Formula  Symmetry  System  Theory  Remark  Result  experiment
Mg7ReP4N12  P1  far pair  TM  doubtful: it includes the strain energy of another functional's geometry  pair interaction energy (negative = attractive) 0.244 eV  -
Cs3F2Cl  P-3m1  -  HSE06  -  cell volume per atom 32 Å³/atom  -
Zr5Sb3P  P63/mcm  -  r2SCAN+SOC  -  mean density of states in a window of roughly ±0.4 eV centred on EF 0.540 states/eV per atom  -
magnesium iodide  R-3m  two-dimensional (2D) nanosheet, 2-layer slab  HSE06+D3  -  average nearest-neighbor distance 2.915 Å; out-of-plane distance between the outermost atoms 10.34 Å; mean interlayer spacing ⟨d⟩ 7.027 Å  -
Zr5Ti3Pd2Au2  Imm2  -  GGA-PBEsol  -  K0 137 GPa  -
Ga4Te5Se  P1  -  HSE06  -  alloy formation enthalpy from the Cc parent compounds Ga2Se3 and Ga2Te3 2.372 meV atom⁻¹  -
SrRhPdP2  I-4m2  (100) facet, film thickness 6.2 Å  r²SCAN  -  mean density of states in a window of roughly ±0.2 eV centred on EF 0.509 states/eV per atom  -
PdNiGe  P4/nmm  neutral helium interstitial (He_{i}), 24 atoms per supercell, pure elements as reference  TM  doubtful: it includes the strain energy of another functional's geometry  defect formation energy 3.1 eV  -
AgZn2Ga  P4/mmm  (110) facet, film thickness 4.8 Å  GGA-PBEsol  -  electron work function 4.5 eV  -
Nb2MoCrN4  C2/m  neutral interstitial nitrogen (N_{i}), 32-atom simulation cell  BEEF-vdW  -  mean density of states in a window of roughly ±0.4 eV centred on EF 0.280 states/eV per atom; total spin moment per cell 0.016 μ_B; largest on-site spin moment 2.250 μ_B  -
La2AgCu  Pmn21  -  SevenNet-0 (machine-learned potential)  doubtful: it relaxed to a cell whose proportions differ from the given one's by over 8%  cell volume per atom 27 Å³/atom  -
CaYPd4Ga2  P-6m2  -  GGA-PBEsol  -  mean density of states in a window of roughly ±0.4 eV centred on EF 0.482 states/eV per atom  -
barium cobaltite  R-3m  -  r²SCAN  -  mean density of states in a window of roughly ±0.4 eV centred on EF 0.471 states/eV per atom; spin polarization around the Fermi energy -94.71 %; largest on-site spin moment 0.741 μ_B  BaCoO3 (hexagonal, chains of face-sharing CoO6 octahedra, P63/mmc): ordered moment = 0.53 μB (for Co, neutron powder diffraction)
Y2Cu2O5  C2/m  (100) facet, film thickness 22.9 Å  LDA  -  electron work function 5.4 eV  -
Ni2VP3  Pmc21  -  MACE-MPA-0 (machine-learned potential)  -  cell volume per atom 12 Å³/atom  -
Co4ZnGa3  P4/mmm  (110) surface, 6.0 Å film  HISS  -  total magnetic moment per atom 0.9 μB per atom  -